| Crystal | Symmetry | System | Theory | Volume per atom [A^3/atom] | measured |
|---|---|---|---|---|---|
| germanium disulfide | P41212 | - | HSE06 | 24.4 | GeS2 (I-42d): volume = 22.88 Å³/atom (diffraction) |
| Pd2PtTi | P4/mmm | - | MACE-MPA-0 (machine-learned potential) | 15.2 | - |
| C4HfNb2Ta | P2/m | - | LDA | 11.0 | - |
| AgIn | Cmcm | - | PBEsol | 20.3 | - |
| TiAlRu2 | C2/m | - | r2SCAN | 13.8 | - |
| Pb2SSe | C2/m | - | GAM | 30.6 | - |
| Co2FeSi | Fm-3m | +0.75% biaxial strain in the (001) plane | r2SCAN | 11.1 | - |
| InLuSc | P4/nmm | - | PET-OMAD-S (machine-learned potential) | 25.3 | - |
| Ir7Ti | Fm-3m | -1% biaxial strain in the (001) plane | r2SCAN+SOC | 14.1 | - |
| Au4NiPt3 | R-3m | - | r2SCAN | 15.9 | - |
| 3R-tungsten diselenide | R3m | - | optB88-vdW | 21.5 | WSe2 (P63/mmc): volume = 20.26 Å³/atom (diffraction) |
| Na2Pb2S3 | C2/m | -0.75% uniaxial strain along [001] | PET-OMAD-S (machine-learned potential) | 28.2 | - |
| V5Al | Cmmm | - | optB88-vdW | 13.6 | - |
| CaCdZn3Se5 | Imm2 | - | r2SCAN | 26.1 | - |
| Ga3In3P4Sb2 | P3m1 | - | r2SCAN | 25.8 | - |
| ScZr2N3 | P-3m1 | - | PET-MAD-S 1.6 (machine-learned potential) | 11.8 | - |
| AuFe4Zr | F-43m | -0.5% biaxial strain in the (001) plane | HSE06 | 14.7 | - |
| NTi3 | P6322 | - | TM | 13.7 | - |
| BaCl6Na2Sn | R3 | - | PBEsol | 28.7 | - |
| CuMo4Nb3 | I4/mmm | - | HSE06 | 15.9 | - |
| Cl6KMgP | P312 | - | LDA | 25.3 | - |
| Na3O4U | I4/mmm | - | r2SCAN | 13.2 | - |
| Lu2Rh2Sb | Immm | - | r2SCAN+SOC | 20.1 | - |
| Mo3W | Fm-3m | - | r2SCAN | 15.7 | - |